crystal  space group  system  functional  remark  workfunction [eV]  experimental value
La6CO5(0 1 0) slab  C2/m  16.4 Å film  r²SCAN  -  2.65  -
Ta2RuPt(1 0 0) slab  I4/mmm  6.1 Å film  HISS+SOC  -  4.75  -
MgAg3ZnGa(0 0 1) slab  P21/m  8.9 Å film  HSE06  doubtful  4.00  -
Ca4Au2Ge(0001) slab  R-3m  16.5 Å film  HSE06  -  2.64  -
YAlSi  -  (110) film, about 7 Å thick (on the ordered crystal's own axes)  HSE06  -  3.92  -
W2MoSiC4(11-20) slab  P3m1  6.2 Å film  HSE06  doubtful: this k-mesh is coarse for a metal  4.70  -
LaMn6Sn4Ge2(10-11) slab  P6/mmm  12.2 Å film  LDA  -  4.52  -
YPd2Ga  -  thin film exposing the (100) face, about 7 Å thick, with Si for the outermost Ga  r²SCAN  -  4.33  -
Cu5Zn2Al  -  thin film exposing the (100) face, about 7 Å thick ({110} on the underlying tetragonal axes), with In for the outermost Al  PBEsol  -  4.48  -
monoclinic 1T'-WTe2  -  nanosheet, 2 layers  rev-vdW-DF2  -  4.70  WTe2 (Pmn21): work function = 4.9 eV ((001) face, laser ARPES)
Zr2TiN(1 0 0) slab  Immm  4.9 Å film  r²SCAN  -  2.86  -
La2PdGa  P4/mmm  (110) surface, 7.7 Å film  TASK  -  2.39  -